Simulation summary

AsS2 in P21 by optB88-vdW → computed energy gap 1.24 eV
Ag4CaP2 in Cmmm, under 5 GPa by PBEsol → lowest q = 0 optical phonon frequency ν_opt (minus sign if imaginary) 82.92 cm-1
Bi3Rh4Mn4Sb in P-43m by r²SCAN+rVV10 → net magnetic moment μ 1.26 μB per atom
Al6ZnAg3 in P-3m1 by SevenNet-l3i5 (machine-learned potential) (remark: without LO-TO splitting) → highest Γ-point phonon frequency 280 cm-1
Sb2Al3P5 in I-4m2, under 3 GPa by r2SCAN → volume per atom 22.5 Å³/atom
ordered GaP0.6As0.4 in R3m by PBEsol (remark: doubtful) → static ε_r 13.7
Ca2ZnNi2 in Immm, -0.8% biaxial strain in the (100) plane by HSEsol → volume per atom 18.5 Å³/atom
MnZrCa2O6 in Fm-3m, at the lattice parameters of Sr2ZrMnO6 by vdW-DF → computed energy gap 1.38 eV
MoMnS4 in P2/m by LDA → density of states within about 0.4 eV of the Fermi energy 0.672 states/eV per atom, spin polarisation in the vicinity of the Fermi level -8.61 %, maximum site-projected spin moment 2.556 μB
KRbBr2F2 in I4mm by GAM → computed energy gap 2.13 eV
Cu2Si in P-62m by r2SCAN → volume per atom 12.0 Å³/atom
AgScO2 in P63/mmc, under 12 GPa by mTASK → computed lowest direct bandgap 3.921 eV
AlB4N5 in Imm2 by WC → enthalpy of formation -1.45 eV atom⁻¹
CuLaCa in Cmcm by r²SCAN+rVV10 → volume per atom 30.4 Å³/atom
ZrTi2Ni3Si3 in P3m1 by MACE-MPA-0 (machine-learned potential) → volume per atom 15.1 Å³/atom
MoTa2VC3 in R3m by SevenNet-0 (machine-learned potential) → enthalpy of formation -0.47 eV atom⁻¹
SnCdLi2Br6 in R3 by vdW-DF3-opt1 → volume per atom 26.6 Å³/atom
Ga2Fe in Fddd by SevenNet-0 (machine-learned potential) → G_H 30.75 GPa, E_Hill 84.87 GPa, frequency of the highest optical mode at Γ in the computed cell 231.9 cm-1, ν (Hill average) 0.380, polycrystalline longitudinal sound velocity 4.428 km s⁻¹, S-wave velocity of the polycrystalline material 1.949 km s⁻¹
Cs2RbKS2 in P-4m2 by r2SCAN → static ε_r 6.7
Cu3La2Ge in Pmm2 by PBEsol (remark: without LO-TO splitting) → highest Γ-point phonon frequency 241 cm-1
Al2ZnO4 in Cmcm by HISS → volume per atom 8.5 Å³/atom; vs experiment: Al2ZnO4 (Fd-3m): volume = 9.44 Å³/atom (diffraction)
MnCd2S3 in P63mc, (11-20) biaxial strain, ε_∥ = +3%, ε_⊥ = 0 by WC (remark: not the ground state) → net magnetic moment μ 0.83 μB per atom
VTi3C2P2 in P3m1 by PET-OMAD-S (machine-learned potential) → lowest q = 0 optical phonon frequency ν_opt (minus sign if imaginary) 167.1 cm-1
NiCoIr2 in C2/m by SevenNet-l3i5 (machine-learned potential) → volume per atom 12.9 Å³/atom